Task: estimate the HISS result for InB3SbAs3 in Pm, No. 6.
Answer: average volume per atom 18 Å³ per atom

Task: estimate the r²SCAN result for Ti3MoWAl in I4/mmm.
Answer: average volume per atom 16 Å³ per atom

Task: estimate the GGA-PBEsol result for AgMg2GaS4 in I-42m, No. 121.
Answer: average volume per atom 22 Å³ per atom

Task: estimate the MACE-MPA-0+D3(BJ) (machine-learned potential) result for SnCl3Br in Pmn21, No. 31.
Answer: average volume per atom 35 Å³ per atom

Task: estimate the GGA-PBEsol result for TiMnPt2 in I4/mmm.
Answer: average volume per atom 14 Å³ per atom

Q: What does AM05 give for TiNb2Mo5 in I4/mmm, No. 139?
A: The average volume per atom is 16 Å³ per atom.

Q: What does GGA-PBEsol give for BiSeO in I4/mmm, No. 139 ([001] axis strained uniaxially by -1%)?
A: The average volume per atom is 20 Å³ per atom.

Task: estimate the r²SCAN result for Pb2Sn2HgTe5 in Cm, No. 8.
Answer: average volume per atom 34 Å³ per atom

Task: estimate the PET-MAD-S 1.6+D3(BJ) (machine-learned potential) result for PoO2 in Fm-3m (+1% biaxial strain in the (001) plane).
Answer: average volume per atom 14 Å³ per atom
When unstrained PoO2 (Fm-3m) is measured, the volume is 15.33 Å³/atom (diffraction).

Q: What does SevenNet-0 (machine-learned potential) give for HfTaNbC3 in Imm2, No. 44 ([100] axis strained uniaxially by -0.5%)?
A: The average volume per atom is 12 Å³ per atom.

Task: estimate the PET-OMAD-S (machine-learned potential) result for Ca3Al2Te6 in R3, No. 146.
Answer: average volume per atom 37 Å³ per atom

Task: estimate the PET-OMAD-S (machine-learned potential) result for Hf3ZrC4 in Pmmm, No. 47.
Answer: average volume per atom 12 Å³ per atom